DFT results

- Ni in Fm-3m, no spin: DFT-r2SCAN average volume per atom 10 Å³/atom [observed: Ni (Fm-3m): volume 10.94 Å³/atom (diffraction)]
- (211) Nb<sub>3</sub>B<sub>2</sub> surface in P4/mbm: DFT-r2SCAN electron work function 3.9 eV [observed: Nb3B2 (P4/mbm): work function 3.37 eV (298 K)]
- La<sub>2</sub>Co<sub>2</sub>Ag in Cmmm: DFT-r2SCAN bulk modulus K 57 GPa
- ordered Ga<sub>0.5</sub>Al<sub>0.5</sub>Sb in P-4m2: GW (G₀W₀@HSE06) calculated energy gap 1.3 eV